HgLiP (No. 216) was studied in r2SCAN+D3(BJ) (remark: doubtful: the k-mesh, or the interpolation on it, may be too coarse; without LO-TO splitting), where its top optical phonon equals 276 cm-1.
LiCs₂SbI₆ (No. 225) (at p = 3 GPa) was studied in r2SCAN (remark: without LO-TO splitting), where its top optical phonon equals 253 cm-1.
Within r2SCAN, GaCaGeH (No. 156) (ε_biax = +1% in the (0001) plane) (remark: without LO-TO splitting) is found to have a top optical phonon of 1254 cm-1.
Within PBEsol, alpha-Ti (No. 194) (ε_biax = +2.4% in the (0001) plane) (remark: without LO-TO splitting) is found to have a top optical phonon of 220 cm-1.
Al₂CoCu (No. 139) was studied in PET-OMat-S (machine-learned potential) (remark: without LO-TO splitting), where its top optical phonon equals 341 cm-1.
Within r2SCAN, In3GaTe4 (Cmmm) (remark: without LO-TO splitting) is found to have a top optical phonon of 128 cm-1.
In the lab, WSSe (Janus 2H-type monolayer, P3m1) shows a highest zone-centre phonon of 423 cm⁻¹ (monolayer, 10 K, Raman). WSSe (No. 164) (uniaxial [112̄0] strain of -1.5%) was studied in GFN1-xTB (tight binding) (remark: without LO-TO splitting), where its top optical phonon equals 429 cm-1.
Within SevenNet-l3i5 (machine-learned potential), ZnNi₄Mn₂Si (No. 166) (remark: without LO-TO splitting) is found to have a top optical phonon of 285 cm-1.
Sn4PbGe5 (R3m) was studied in GFN1-xTB (tight binding) (remark: without LO-TO splitting), where its top optical phonon equals 238 cm-1.
Within PBE, TlSr₂AsI₂ (No. 187) (ε_biax = +1.5% in the (0001) plane) (remark: without LO-TO splitting) is found to have a top optical phonon of 160 cm-1.
Within rigid-ion Morse (force field), alpha-LiAlO2 (R-3m) (-1% biaxial strain in the (0001) plane) (remark: without LO-TO splitting) is found to have a top optical phonon of 860 cm-1.
ZrHf₃CP₃ (No. 38) was studied in PET-OMAD-S (machine-learned potential) (remark: without LO-TO splitting), where its top optical phonon equals 504 cm-1.
In the lab, unstrained NbLiO3 (R-3) shows a highest zone-centre phonon of 738 cm⁻¹ (powder, Raman scattering). Within PBEsol, ferroelectric NbLiO₃ (+1.6% [0001] uniaxial strain, lateral dimensions fixed) (remark: without LO-TO splitting) is found to have a top optical phonon of 870 cm-1.
A two-dimensional crystal of MoTe₂ (-0.5% equibiaxial in-plane strain) was studied in PBEsol (remark: without LO-TO splitting), where its top optical phonon equals 297 cm-1.
Within PET-MAD-S 1.6+D3(BJ) (machine-learned potential), Lu₂BeP₂S (No. 187) (remark: without LO-TO splitting) is found to have a top optical phonon of 919 cm-1.
Within rigid-ion Morse (force field), Sr2TiSnO6 (Fm-3m) (remark: without LO-TO splitting) is found to have a top optical phonon of 873 cm-1.